Computed values

tetragonal SrBiNO2 (space group I4/mcm, No. 140) was studied in GGA-PBEsol, where its volume equals 14.8 Å³ per atom.
cubic Si (elemental silicon) (space group Ia-3, No. 206) (under an applied pressure of 1.5 GPa) was studied in EDIP (force field), where its volume equals 18.5 Å³ per atom. In the lab, Si (Ia-3) at ambient pressure shows a volume of 18.26 Å³/atom (diffraction).
Within LDA, orthorhombic Hg2Cd2SeSTe2 (space group Pmm2, No. 25) (-0.5% biaxial strain parallel to (001)) is found to have a volume of 29.5 Å³ per atom.
Within AM05, CaIn2Si2 (space group P4mm) (-1% biaxial strain in the (001) plane) is found to have a volume of 26.9 Å³ per atom.
SnSi5 (space group P2/m) was studied in GFN1-xTB (tight binding), where its volume equals 23.3 Å³ per atom.
trigonal Na4PNF2 (space group P3m1, No. 156) (under an applied pressure of 6 GPa) was studied in GGA-PBE, where its volume equals 14.4 Å³ per atom.
Within GGA-PBEsol, rhombohedral Ta2C (ditantalum carbide) (space group R-3m, No. 166) is found to have a volume of 13.7 Å³ per atom. Experiment gives Ta2C (P-3m1) a volume of 13.77 Å³/atom (293 K, diffraction).
Within GGA-PBEsol, hexagonal PbGe3 (space group P-6m2, No. 187) is found to have a volume of 27.0 Å³ per atom.
rhombohedral In2GaAlO6 (space group R3, No. 146) was studied in GGA-PBEsol, where its volume equals 10.9 Å³ per atom.
Within GGA-PBE, hexagonal TiZn2 (space group P63/mmc, No. 194) is found to have a volume of 15.2 Å³ per atom. In experiments on TiZn2 (P63/mmc), the volume is 15.19 Å³/atom (diffraction).
Within GGA-PBEsol, Bi3Se4Br (space group C2/m) (+1.6% uniaxial strain along [010]) is found to have a volume of 28.2 Å³ per atom.
tetragonal Sr2ZrSnO6 (space group P4/mmm, No. 123) was studied in rigid-ion Morse (force field), where its volume equals 14.0 Å³ per atom.
Within SevenNet-0 (machine-learned potential), orthorhombic HfZrGe2Se8 (space group C222, No. 21) (remark: doubtful: it relaxed to a cell whose proportions differ from the given one's by over 8%) is found to have a volume of 27.3 Å³ per atom.
Within rev-vdW-DF2, 3R-MoSSe (space group R3m, No. 160) (+1% uniaxial deformation along [11-20]) is found to have a volume of 19.5 Å³ per atom.
tetragonal La3Si2 (space group P4/mbm, No. 127) was studied in RPBE, where its volume equals 28.9 Å³ per atom.
monoclinic Ni3In2Sb2 (space group C2/m, No. 12) (+3% biaxial strain parallel to (001)) was studied in GGA-PBEsol, where its volume equals 18.3 Å³ per atom.